SevenNet-0 (machine-learned potential) gives In₅P₄Sb (Cm, no. 8) (remark: without LO-TO splitting) a maximum zone-center phonon frequency (no LO-TO splitting) of 317 cm⁻¹.
hybrid DFT (HSE06) predicts that Mg₅CrSi₆O₁₈ (P-1, no. 2) (middle pair) (remark: doubtful: the cells may differ in a second way, such as a distortion that only some of them made, so their differences needn't come from the stated change) has a binding energy Eb of the defect pair (negative for attraction) of -0.047 eV.
WC gives a LuVO₃ perovskite(001) slab (slab thickness = 7.7 Å) a total magnetic moment per atom of 0.4 μ_B/atom.
DFT (r2SCAN) predicts that Ti_Sb (6-fold site) in Sb₄Te₃ (R-3m, no. 166) (1 in every 16 substituted) (remark: doubtful: the moment doesn't fit the electron count, so bands are partly filled on this k-mesh) has a total magnetization of the cell of 1.158 μB and a maximum site-projected spin moment of 1.037 μB.
DFT (r2SCAN) predicts that CoNi₃Cu₂ (P4mm, no. 99) has a total magnetic moment per atom of 0.6 μ_B/atom.
DFT-LDA gives a sheet of MoTe2 (P-6m2) (2 layers) (remark: doubtful) an electron band mass of 0.54 mₑ.
DFT (PBEsol) predicts that neutral Asᵢ in Ba₂GaAsP (Pmmn, no. 59) (30-atom host supercell, chemical potentials taken from the elemental phases) has a formation energy E_f of 0.1 eV.
rev-vdW-DF2 predicts that Au2SbF8 (C2/m) has a V/N of 15 A^3/atom.
MS-PBEl gives Mg3PdAl3Ge2 (P-62m) a D(E) averaged from about 0.2 eV below to about 0.2 eV above EF of 0.185 states/eV per atom.
hybrid DFT (HSE06) gives a Co₂Ge₃O₈(100) slab (C2/m, no. 12) (slab thickness = 9.5 Å) a maximum site-projected spin moment of 2.661 μB.
DFT-LDA gives Pt3Cu2 (R-3m) a theoretical band gap Eg of 0.0 eV.
HISS+SOC predicts that the (010) surface of La2NiAgZn (P21/m) (4.5 Å film) has a work function Φ of 2.8 eV.
DFT-LDA gives a WIr₂Ga(110) slab (P4/mmm, no. 123) (slab thickness = 8.0 Å) a D(E) averaged from about 0.2 eV below to about 0.2 eV above EF of 0.702 states/eV per atom.
hybrid DFT (HSE06) predicts that the (100) surface of LaRhGa (P4/nmm) (4.3 Å film) (remark: doubtful: it includes the strain energy of another functional's geometry) has a specific surface energy of 1.1 J/m2.
PBEsol+SOC gives Fe₆BGe₂ (P-62m, no. 189) a D(E) averaged from about 0.4 eV below to about 0.4 eV above EF of 0.682 states/eV per atom, a maximum site-projected spin moment of 2.251 μB and a maximum absolute m_orb over all atomic sites of 0.055 μB.
r²SCAN+D3(BJ) gives a Sc₂V₂O₇(010) slab (C2/m, no. 12) (slab thickness = 4.4 Å) an EA of 2.7 eV.
DFT (r2SCAN) gives the (110) surface of ScZrNi2 (Fm-3m) (11.1 Å film) a work function Φ of 3.6 eV.
rVV10 gives P substituting for S (site 2 of 4) in NbWV2S8 (Imm2) (1 in 16) a D(E) averaged from about 0.4 eV below to about 0.4 eV above EF of 0.498 states/eV per atom, a total magnetization of the cell of 0.000 μB and a maximum site-projected spin moment of 0.000 μB.
DFT (r2SCAN) predicts that Sc_Ir in B2 IrAl (Pm-3m, no. 221) (1 in every 16 substituted) has an energy of substitution of 2.0 eV.
HSEsol predicts that a Ti₆C₂O(001) slab (P4₂/mnm, no. 136) (slab thickness = 9.2 Å) has a theoretical band gap Eg of 0.0 eV.
DFT (PBEsol) gives a (110) film of Ta4WMo (about 9 Å thick, with Fe for the outermost W) a mean distance to the closest neighbouring atom of 2.614 Å, a thickness excluding van der Waals radii of 6.649 Å and a separation between a replacement atom and the closest atom in the rest of the thin film of 2.495 Å.
HSE12s predicts that Ru5Co (R32) has a D(E) averaged from about 0.2 eV below to about 0.2 eV above EF of 0.724 states/eV per atom.
r²SCAN-L predicts that Bi_Sn in BaGaSnH (P3m1, no. 156) (1 in every 9 substituted) has a theoretical energy of the lowest unoccupied state relative to the highest occupied state of 0.000 eV.
hybrid DFT (HSE06) gives a LiPoO₂Br(010) slab (P2₁/m, no. 11) (slab thickness = 8.2 Å) a theoretical smallest direct gap of 3.866 eV.
hybrid DFT (HSE06) predicts that a Nb₄GaSb₂(101) slab (I4/mcm, no. 140) (slab thickness = 11.2 Å) has a work function Φ of 4.0 eV.
HSE06+D3 gives Sb₂SeTe₂ (P-1, no. 2) a V/N of 31 A^3/atom. Experiment gives Sb2SeTe2 (R-3m) a volume of 30.32 Å³/atom (302 K, diffraction).
DFT (PBEsol) predicts that neutral Ti_Sc (site 3 of 5) in Sc₁₂TiIn₃ (P4/mmm, no. 123) (32-atom host supercell, chemical potentials taken from the elemental phases) has a formation energy E_f of 0.5 eV.
DFT (r2SCAN) gives a TiFe₂Co₅(100) slab (I4/mmm, no. 139) (slab thickness = 5.8 Å) (remark: doubtful) a D(E) averaged from about 0.2 eV below to about 0.2 eV above EF of 0.675 states/eV per atom, a spin polarisation near the Fermi level of -30.54 % and a maximum site-projected spin moment of 3.171 μB.
MACE-MPA-0 (machine-learned potential) gives CsAgS₃ (C2/c, no. 15) (remark: without LO-TO splitting) a maximum zone-center phonon frequency (no LO-TO splitting) of 422 cm⁻¹.
DFT (PBEsol) predicts that a neutral Ge-on-Se antisite (site 3 of 5) in SnGe5SSe5 (Pm) (24-atom cell) (remark: doubtful: it relaxed to a cell whose proportions differ from the given one's by over 8%) has a theoretical energy of the lowest unoccupied state relative to the highest occupied state of 0.000 eV.
TASK gives neutral Va_Au in Ta₄AuSiC₂ (P-6m2, no. 187) (supercell size: 32 atoms) a D(E) averaged from about 0.4 eV below to about 0.4 eV above EF of 0.391 states/eV per atom.
PET-MAD-S 1.6 (machine-learned potential) gives Zn₂AgF₅ (Cmcm, no. 63) a K0 of 69 GPa.